Calculated properties

Crystal	Symmetry	Functional	Result	observed
WHfMo2S5Se3	Pm	PBE+D3(BJ)	cell volume per atom 19 Å3/atom	-
periclase (MgO)	-	hybrid DFT (HSE06)	calculated largest energy gap near the Fermi level 6.611 eV; calculated highest occupied to lowest unoccupied eigenvalue gap 6.611 eV	band gap = 7.8 eV
ScBSO2	Cc	DFT (r2SCAN)	cell volume per atom 12 Å3/atom	-
Pd2TeSe3	P2_1	DFT (PBEsol)	frequency of the lowest Γ-point optical mode (negative values denote imaginary frequencies) 60.99 cm-1	-